compound, symmetry, system, method, remark, volume [Å³ per atom], experiment
Ir₂Pb₂O₇ pyrochlore, -, -, PBEsol, -, 12.3, -
Li₂TaSbO₆, "R3, rhombohedral", (11-20) in-plane biaxial strain of +1.2%, PBEsol, -, 10.6, -
NaNbS₃, "R3c, rhombohedral", -, MACE-MPA-0+D3(BJ) (machine-learned potential), -, 21.3, -
wurtzite SiGe, P63mc, -, PBEsol, -, 21.5, -
Na3VSb2Cl2, Fmm2, -, PBE, -, 27.1, -
Ge3Sn, P-4m2, -, GFN1-xTB (tight binding), -, 26.2, -
MgHgZn₃Se₅, "R3m, rhombohedral", -, PBE+D3, doubtful: the cell isn't fully relaxed, 24.8, -
CsCu₂Br₃, "Cmcm, orthorhombic", P = 1 GPa, PBEsol, -, 26.1, CsCu2Br3 (Cmcm) at ambient pressure: volume 29.52 Å³/atom (diffraction)
Ni₃Au₃Sn₂, "Pm, monoclinic", (001) in-plane biaxial strain of +0.5%, PBE, -, 16.5, -
AuCuSn₂, "P-3m1, trigonal", (0001) in-plane biaxial strain of +1%, PBEsol, -, 20.7, -
L10 CoPd, -, -, PBEsol, -, 12.8, -
ZnHgSSe, "Pmm2, orthorhombic", (001) in-plane biaxial strain of +1.5%, MACE-MPA-0 (machine-learned potential), -, 25.5, -
RbSrLaTeO₆, "F-43m, cubic", P = 1.5 GPa, PET-OMat-S (machine-learned potential), -, 15.8, -
TiMoRu2Si2, Pmc21, -, SevenNet-0 (machine-learned potential), -, 14.3, -
SrAuAs, "P6₃/mmc, hexagonal", (10-10) in-plane biaxial strain of +1.5%, PET-OMat-S (machine-learned potential), -, 26.0, -
Zr₄Nb₂C₃N₃, "P-3m1, trigonal", +2.4% axial strain in the [11-20] direction, PBEsol, -, 11.9, -